r²SCAN gives the (10-10) surface of CaCu5-type LaCu5 (space group P6/mmm) (remark: on the LaCu side of (10−10), with the saddle 0.83 eV below the gas) a r2SCAN H2O(g) dissociative chemisorption barrier of 0.00 eV.

r²SCAN predicts that iron aluminum silicide (Fe3Al2Si4) (space group No. 63) has a net magnetic moment μ of 0.00 μB/atom.

r2SCAN+D4 predicts that tantalum telluride (Ta2Te) (space group No. 129) has a bulk modulus B_0 of 66 GPa.

r²SCAN predicts that V2Ga5 (space group P4/mbm) has an average volume per atom of 15.4 Å³ per atom. Measurements on it find a volume of 15.47 Å³/atom (diffraction).

r²SCAN gives MoF3 (space group R-3c) a shear modulus of elasticity of 19 GPa and a Young's modulus of 44 GPa.

r2SCAN+rVV10 gives the (001) face of barium strontium titanium oxide (BaSrTi2O6) (space group No. 123) a specific surface energy of 1.33 J/m^2.

r2SCAN+rVV10 gives Se1 Te1 Zn2 (space group No. 122) a density ρ of 5.57 g cm⁻³, an energy above the lowest-energy combination of other phases of 14 meV atom⁻¹ and a crystal binding energy relative to isolated atoms of 2.81 eV atom⁻¹.

r²SCAN predicts that praseodymium rhodium silicide (PrRh2Si2) (space group No. 139) has a bulk modulus B_0 of 145 GPa.

r2SCAN+rVV10 gives Be2 Ge1 N4 Si1 (space group No. 7) (remark: no self-trapped carrier was found) a self-trapped hole (STH) binding energy of 0.00 eV.

r²SCAN predicts that rhodium oxide (Rh2O3) (space group No. 167) has a net magnetic moment μ of 0.00 μB/atom.

r²SCAN gives tantalum niobium carbide (Ta2NbC3) (space group No. 194) a formation energy per atom of -0.67 eV atom⁻¹.

r2SCAN+rVV10 gives the (010) face of silver zinc indium sulfide (Ag2ZnIn2S5) (space group No. 8) a specific surface energy of 0.59 J/m^2.

r2SCAN+rVV10 gives Cu16 Hg7 Ir1 S8 Si8 Te24 (space group No. 8) a bulk modulus B_0 of 62 GPa.

the study of a defect in HSE06 (with r2SCAN's lattice and size correction) gives the Zn interstitial (Zn_i) in Ag3 As1 S4 (space group No. 31) a depth of the defect donor level from the conduction band edge (HSE06 hybrid functional) of 0.75 eV and a distance of the deepest charge transition level from the closer band edge, calculated with HSE06 of 0.75 eV.

r²SCAN gives calcium zirconium oxide (CaZr3O) (space group No. 63) an average volume per atom of 20.8 Å³ per atom.

r2SCAN+D4 gives Al1 Bi2 Br1 S4 (space group No. 12) a net magnetic moment μ of 0.00 μB/atom.

RPBE gives the (10-11) face of lanthanum aluminum germanide (LaAl2Ge2) (space group No. 164) a RPBE ΔE_ads(*H) of -0.30 eV, a RPBE ΔE_ads(*Cl) of -1.75 eV and a RPBE adsorption energy difference E_ads(H) − E_ads(Cl) of 1.44 eV.

r²SCAN gives Pt7Sb (space group Fm-3m) a calculated energy gap of 0.00 eV.

r²SCAN gives a neutral Al vacancy in CaAu6Al4 (space group P-6m2) a ΔM_tot per vacancy of 0.00 μ_B.

r²SCAN gives calcium zinc aluminum oxide (Ca15ZnAl24O52) (space group No. 160) a net magnetic moment μ of 0.00 μB/atom.

r²SCAN gives intermetallic ZrTaRu2 (212) (space group No. 123) a specific surface energy of 2.25 J/m^2.

r²SCAN predicts that Al1 Er1 Ge1 O5 (space group No. 55) (remark: 4f moments left out) has a net magnetic moment μ of 0.00 μB/atom.

r2SCANh gives Bi8 O48 Pb1 Sr16 Y7 (space group No. 2) an average volume per atom of 14.8 Å³ per atom.

r²SCAN predicts that calcium gallium lead nitride (Ca2GaPbN) (space group No. 11) has a density ρ of 5.48 g cm⁻³, a crystal binding energy relative to isolated atoms of 3.47 eV atom⁻¹ and a DOS at the Fermi level of 0.282 per eV per atom.